At the HSE06 hybrid DFT level, CdPt4S5 (I-4m2) shows a computed electronic band gap of 1.67 eV. According to r2SCAN meta-GGA, LiNi₂Al (1 1 0) (Fm3̄m) has a specific surface energy of 1.62 J/m². At the HSE06 hybrid DFT level, AgNb2F12 (P-1) shows a computed smallest direct band-gap energy E_g,dir of 3.28 eV and a computed band gap including spin-orbit coupling of 3.23 eV. At the r2SCAN+rVV10 level, Mg₅Al₂Te₄Se₄ (I4̄m2) shows a theoretical density of 3.71 g/cc, an E_hull (compound itself excluded from the hull) of 74 meV atom⁻¹ and an E_coh of 3.53 eV per atom. At the r2SCAN+rVV10 level, Y₁₂Bi₃PdSe₈ (C2/m) shows a cell volume per atom of 25.5 Å^3/atom. At the r2SCAN+D4 level, NbTeSeI₂ (P1) shows a net magnetic moment μ of 0.00 μ_B/atom. At the RPBE level, LaCuZn₄ (101̄0) (P6̄m2) shows a RPBE adsorption energy of N of -1.08 eV. According to r2SCAN meta-GGA, LaY2Ge2Te (Pmmn) has a net magnetic moment μ of 0.00 μ_B/atom. According to DFT (PBEsol), LiTa₂Ru₃ (P4/mmm) has a net magnetic moment μ of 0.00 μ_B/atom. According to HSE06 hybrid DFT, Ti₂WO₇ (P2₁/m) has a computed electronic band gap of 2.96 eV. According to r2SCAN meta-GGA, CeSc₂In₉(BO₃)₁₂ (P312) has a ΔH_f of -2.53 eV per atom. According to r2SCAN meta-GGA, Heusler Fe₂VGa has a bulk modulus K of 159 GPa. When In4Se3 (Pnnm) is measured, the Young's modulus is 47 GPa (ultrasonic pulse-echo). At the r2SCAN+rVV10 level, tetraindium triselenide (R3̄m) shows an elastic shear modulus of 18 GPa and a Young's modulus of elasticity of 49 GPa. According to r2SCAN meta-GGA, Ti₂₇CuC₂₆ (Fm3̄m) (NM calculation) has a cell volume per atom of 10.3 Å^3/atom. According to HSE06 hybrid DFT, Ba₄Mo₃S₇ (Fm3̄m) has a computed smallest direct band-gap energy E_g,dir of 1.70 eV and a computed band gap including spin-orbit coupling of 1.70 eV. According to r2SCAN meta-GGA, LiSiB₆ (Cmce) has a theoretical density of 2.35 g/cc and an E_coh of 5.65 eV per atom.